{"compound": "palladium silicide PdSi", "space_group": "Pm-3m", "method": "PW91", "mean atomic volume [Å³ per atom]": 15, "experiment": "PdSi (Pnma): volume 14.65 Å³/atom (diffraction)"}
{"compound": "tantalum manganese sulfide Ta3MnS6", "space_group": "P6_3/mcm", "method": "GGA-PBE", "mean atomic volume [Å³ per atom]": 17}